| Formula | Space group | Case | Method | Remark | Result | measured |
|---|---|---|---|---|---|---|
| Nb$_{2}$Mn$_{3}$Pt | R$\bar{3}$m | substitutional Au on the Pt site, 1 of 4 replaced | mBEEF | doubtful: it includes the strain energy of another functional's geometry | substitution energy 1.35 eV | - |
| (010) Ag$_{2}$CdSiS$_{3}$Se surface | Cm | film 3.9 angstroms in thickness | r2SCAN meta-GGA | - | surface energy 0.42 J m-2 | - |
| Zn$_{2}$Ge$_{3}$O$_{8}$ | - | (100)-oriented film, ca. 10 Å thick, in the ordered crystal's own setting, outermost Zn sites occupied by Cd | HSE06 hybrid DFT | - | EA 2.35 eV | - |
| (010) Ag$_{2}$HgGeS$_{3}$Se surface | Cm | film 7.9 angstroms in thickness | GGA-PBEsol | - | ionisation energy 6.10 eV | - |
| Sr3V2O8 | R-3m | Sn substituting for V, 25% Sn | HSE06 hybrid DFT | - | computed widest band gap in the vicinity of the Fermi level 3.809 eV; net magnetic moment of the simulation cell (spin only) 1 μ_B | undoped Sr3V2O8 (R-3m): optical gap 3.75 eV (powder, diffuse reflectance edge) |
| ordered Ta$_{0.25}$Nb$_{0.75}$Zn | I4mm | - | r2SCAN meta-GGA | - | density 8.987 g cm⁻³; mean nearest-neighbor separation 2.758 Å; lattice constant a 4.838 Å; c-axis length 11.39 Å; average distance d$_{avg}$ from Ta to the 10 nearest atoms 2.807 Å; average distance d$_{avg}$ from Nb to the 10 nearest atoms 2.812 Å | - |
| Rb$_{4}$GaI$_{5}$ | I4 | - | GGA-PBEsol | - | lowest zone-centre optic mode frequency (negative when imaginary) 29.06 cm-1 | - |
| Hf$_{5}$S$_{5}$Se$_{3}$Te$_{2}$ | Cm | neutral Se on the Te site (site 1 of 2), 30-site supercell | r2SCANh | - | computed widest band gap in the vicinity of the Fermi level 0.926 eV; computed highest occupied to lowest unoccupied eigenvalue gap 0.926 eV | - |
| (100) SrAl$_{2}$Te$_{4}$ surface | I422 | film 16.4 angstroms in thickness | HSE06 hybrid DFT | - | ionisation energy 6.08 eV | - |
| (110) TiMnRhGe surface | F$\bar{4}$3m | film 8.4 angstroms in thickness | GGA-PBEsol | - | highest spin magnetic moment among all atomic sites 2.744 μ_B | - |
| (010) Zn$_{5}$S$_{2}$SeTe$_{2}$ surface | Cm | film 4.0 angstroms in thickness | r2SCAN meta-GGA | - | EA 2.89 eV | - |
| (11$\bar{2}$0) NaLuSe$_{2}$ surface | R$\bar{3}$m | film 10.0 angstroms in thickness | sX-LDA | - | computed direct band gap 2.211 eV | - |
| TaNb$_{6}$Ru$_{7}$ | C2/m | - | PET-OMat-S (machine-learned potential) | - | volume per atom 16.1 Å3/atom | - |
| potassium manganese chloride | I4/mcm | neutral K-site vacancy, 30-site supercell | PBEsol+DMFT | - | largest persistent d-electron local moment in the paramagnet 4.828 μ_B; largest instantaneous d-shell magnetic moment 4.845 μ_B | - |
| ScVCr$_{2}$O$_{6}$ | R3 | substitutional Ni on the Cr site (site 1 of 2), 1 of 8 replaced | r2SCAN+rVV10 | - | net magnetic moment of the simulation cell (spin only) 16 μ_B; highest spin magnetic moment among all atomic sites 2.528 μ_B | - |
| V$_{3}$PdCu | I4mm | - | GGA-PBEsol | - | second-order elastic constant C$_{33}$ 268.2 GPa; second-order elastic constant C$_{44}$ 67.02 GPa; Poisson's ratio (Voigt–Reuss–Hill average) 0.365; v$_{L}$ (polycrystal) 5.808 km/s; transverse elastic wave velocity in the polycrystal 2.679 km/s; θ$_{D}$ from the mean sound velocity 382.7 K | - |